Calculated properties

## monoclinic WPdCa2O6 (P21/c, no. 14)
hybrid DFT (HSE06) results
theoretical bandgap: 2.50 eV

## monoclinic ordered InTe0.5Se0.5 (Cm, no. 8)
hybrid DFT (HSE06) results
theoretical bandgap: 1.01 eV

## Rb13Fe17O32 (I-4)
r2SCAN+U results
theoretical bandgap: 1.75 eV

## rhombohedral Ge2NbO6 (R-3m, no. 166)
DFT (r2SCAN) results
theoretical bandgap: 0.00 eV

## orthorhombic W2TiO6 (Fdd2, no. 43)
r2SCAN+U results
theoretical bandgap: 0.34 eV

## Sc2InN3 (I4/mmm)
DFT (r2SCAN) results
theoretical bandgap: 0.93 eV

## orthorhombic HfGdLiO4 (Pnnm, no. 58)
r2SCAN+rVV10 results
theoretical bandgap: 4.59 eV

## triclinic B5C36N5 (P1, no. 1)
DFT (r2SCAN) results
theoretical bandgap: 0.42 eV

## Y4Ge (P-421c)
DFT (r2SCAN) results
theoretical bandgap: 0.00 eV

## orthorhombic In2Ir (Fddd, no. 70)
DFT (r2SCAN) results
theoretical bandgap: 0.00 eV

## K12Ga5Ge7H41 (Pm)
hybrid DFT (HSE06) results
theoretical bandgap: 3.65 eV

## orthorhombic ZnCr2Ge (Cmcm, no. 63)
DFT (r2SCAN) results
theoretical bandgap: 0.00 eV

## orthorhombic ScCuBaS3 (Cmcm, no. 63)
hybrid DFT (HSE06) results
theoretical bandgap: 1.77 eV
experiment: band gap = 2.06 eV (powder, diffuse reflection spectroscopy)

## monoclinic GaMn4Ge (P2/m, no. 10)
DFT (r2SCAN) results
theoretical bandgap: 0.00 eV

## tetragonal Fe4ZrSi2 (P42/mnm, no. 136), spin-unpolarized
DFT (r2SCAN) results
theoretical bandgap: 0.00 eV

## monoclinic ZrRhTe4 (C2/m, no. 12)
r2SCAN+rVV10 results
theoretical bandgap: 0.00 eV